Computed values

## cubic barium metatitanate (Pm-3m), shear strain of +0.75% between the [001] and [110] directions
PBEsol results
calculated E_g^dir: 1.820 eV
experimental value: unstrained BaTiO3 (Pm-3m): band gap 3.41 eV (thermal gap from high-temperature equilibrium conductivity (above 600 C), conductivity minimum vs PO2)

## rock-salt LiCl (Fm-3m), -0.8% uniaxial strain along [001]
HSE06@PBE results
calculated E_g^dir: 7.896 eV
experimental value: unstrained LiCl (NaCl structure, Fm-3m): band gap 9.4 eV

## MoS3SeW (P3m1), -3% biaxial strain parallel to (0001)
HSEsol results
calculated E_g^dir: 2.346 eV

## Br2Cl4CsRbSn (I-4m2), shear strain of +1.5% between the [100] and [001] directions
PBEsol results
calculated E_g^dir: 1.915 eV

## InN4Sc3 (R-3m)
LAK results
calculated E_g^dir: 2.271 eV

## cubic potassium cadmium trifluoride
MS2 results
calculated E_g^dir: 5.184 eV

## AgCl2Na (P-3m1), -2.25% biaxial strain parallel to (0001)
HSE06@PBE results
calculated E_g^dir: 3.133 eV

## Ge3Si5 (P3m1)
TPSS results
calculated E_g^dir: 0.663 eV

## Na2O (Pn-3m)
HSE06 results
calculated E_g^dir: 1.811 eV

## rutile germanium(IV) oxide, starting from orthorhombic Pnnm
GW (G₀W₀@PBEsol) results
calculated E_g^dir: 3.092 eV
experimental value: band gap 4.68 eV (rutile)

## BaHf2O6Sr (Pmm2), +3.6% [001] uniaxial strain
PBEsol results
calculated E_g^dir: 3.427 eV

## O8Si3Sn (P3m1)
RPBE results
calculated E_g^dir: 3.334 eV

## GaInS2 (Pm)
r2SCAN+D3(BJ) results
calculated E_g^dir: 1.418 eV

## TiSiO4 (titanium orthosilicate) (Cmmm), -0.75% biaxial strain parallel to (001)
HSEsol results
calculated E_g^dir: 2.603 eV

## CdO2Sn (Cm)
PBE0@PBE results
calculated E_g^dir: 2.754 eV

## GeSe (germanium(II) selenide) (P63mc), at 2 GPa
HSE06@PBE results
calculated E_g^dir: 1.409 eV
experimental value: GeSe (orthorhombic layered, Pnma) at ambient pressure: smallest direct gap 1.21 eV (300 K, photoreflectance)

## Ba2TiO4 (dibarium titanate) (I4/mmm)
PBEsol results
calculated E_g^dir: 1.955 eV

## S7SeSn4 (R3m)
HSE06 results
calculated E_g^dir: 1.738 eV

## InP (indium monophosphide), +1% biaxial strain parallel to (001)
HSE06 results
calculated E_g^dir: 1.212 eV
experimental value: unstrained InP (zincblende, F-43m): band gap 1.42 eV (direct)

## As3K5Sr2 (I4/mmm)
PBE0 results
calculated E_g^dir: 1.381 eV

## AlInO3 (Cm)
PBE results
calculated E_g^dir: 1.645 eV

## GaAlAsSb (R3m)
GW (G₀W₀@PBE) results
calculated E_g^dir: 0.964 eV

## CuPt-ordered AlAs2Ga, -0.75% [0001] uniaxial strain
HSE03 results
calculated E_g^dir: 1.643 eV

## In2GaPAs2 (Cm)
HSE06 results
calculated E_g^dir: 1.000 eV